First-principles data

compound	space group	case	theory	remark	result	experiment
wurtzite-stannite copper zinc tin sulphide	-	Si_Sn defect, 1/4 substitution	HSE06	-	calculated largest gap near EF 1.573 eV; calculated HOMO-LUMO gap 1.573 eV	-
Sc3RhGa2 intermetallic	P4/mmm	-	PET-OMAD-S (machine-learned potential)	-	volume 17.5 A^3/atom	-
SrSbO2Cl	P21/m	-	HISS	-	calculated Eg 5.01 eV	-
rubidium sodium manganese oxide (Rb2NaMnO4)	P21/m	(010) surface plane, 14.9 Å thick film	PBEsol	-	VBM depth below vacuum 3.39 eV	-
güggenite (MgCu2O3)	-	-	PBEsol	-	cell length a 4.028 Å; unit-cell edge length b 9.346 Å; length of lattice vector c 3.183 Å; mass per unit volume 5.526 g/cm³; mean nearest-neighbour (NN) spacing 1.936 Å; min. internuclear distance 1.902 Å	a = 4, b = 9.35, c = 3.19 Å (diffraction, on the paper's own axes)
Cd2Zn3S5	C2	-	PET-MAD-S 1.6 (machine-learned potential)	-	volume 21.7 A^3/atom	-
ScTi3In3 intermetallic	P63/m	(0001) surface plane, 4.7 Å thick film	r2SCAN+SOC	-	work function 4.19 eV	-
RuO2	Pa-3	Ag substituting for Ru, 1 in 8	LAK	doubtful: it includes the strain energy of another functional's geometry	energy of substitution 3.36 eV	-
Sc3Au2Ga4 intermetallic	C2/m	(001) surface plane, 14.6 Å thick film	r2SCAN	-	mean nearest-neighbour (NN) spacing 2.662 Å; film thickness (nucleus to nucleus) 12.93 Å; min. internuclear distance 2.496 Å	-
Li2PbGeSe4	I-42m	-	SOGGA11	-	calculated largest gap near EF 1.513 eV; calculated HOMO-LUMO gap 1.513 eV	-
In2GaP2As	I-4m2	(100) surface, 6.1 Å film	HSEsol	-	VBM depth below vacuum 5.42 eV	-
ordered Hf0.75Zr0.25O2	Pm	-	WC	doubtful: it includes the strain energy of another functional's geometry	alloy formation enthalpy from the Pnma parent compounds HfO2 and ZrO2 -0.222 meV/atom	-
niobium titanium oxide (NbTi3O8)	Pmm2	F_O defect (site 2 of 6), 1/16 substitution	HSE06	doubtful: it includes the strain energy of another functional's geometry	energy of substitution 0.79 eV	-
Zr4CoPt intermetallic	P4/mcc	(101) surface plane, 6.2 Å thick film	EAM (force field)	-	specific surface energy 1.71 J m⁻²	-
RbAgF2	R-3m	(11-20) surface, 12.3 Å film	PBEsol	-	conduction band minimum below the vacuum level 2.34 eV	-
K4ZnAsP	R3m	Ba_K defect (next to 3 As, 6 K and 1 P), 1/16 substitution	PET-OMat-S (machine-learned potential)	-	energy of substitution -0.63 eV	-
orthorhombic perovskite lanthanum indium oxide	-	Y_La defect, 1/8 substitution	HSE06	-	calculated largest gap near EF 4.291 eV; calculated HOMO-LUMO gap 4.291 eV	-
calcium copper oxide (CaCu3O4)	Cmmm	Sb_Ca defect, 1/4 substitution	BEEF-vdW	doubtful: it includes the strain energy of another functional's geometry	energy of substitution 4.19 eV	-
cadmium mercury telluride (Cd2HgTe3)	Imm2	(010) surface plane, 6.9 Å thick film	Stillinger-Weber (force field)	-	specific surface energy 0.59 J m⁻²	-
ordered Mg0.4Cd0.6S	I-4m2	(100) surface plane, 6.1 Å thick film	HSE06	-	VBM depth below vacuum 6.47 eV	-
Co4Zn intermetallic	I4/m	-	HSE06	-	net magnetic moment μ 1.46 Bohr magnetons per atom	-
Ba6PdN	C2/m	neutral Ba vacancy (14-fold site), 32-atom cell, from the pure elements	HSE06	doubtful: it includes the strain energy of another functional's geometry	defect formation enthalpy ΔHf 0.89 eV	-
La2AgGa2 intermetallic	C2/m	B_i^0 defect, 30-atom supercell	PBEsol	-	N(E) within ~0.4 eV of EF 0.769 states/eV per atom	-
molybdenum nitride (Mo3N2)	R-3c	(10-11) surface plane, 6.2 Å thick film	HSE06	doubtful: it includes the strain energy of another functional's geometry	specific surface energy 2.20 J m⁻²	-